Calculated properties

PBEsol run on Ag3 Au1 Te2 [#155] finished: volume per atom = 27.8 A^3/atom; vs observed: Ag3 Au1 Te2 (I4132): volume = 23.30 Å³/atom (diffraction)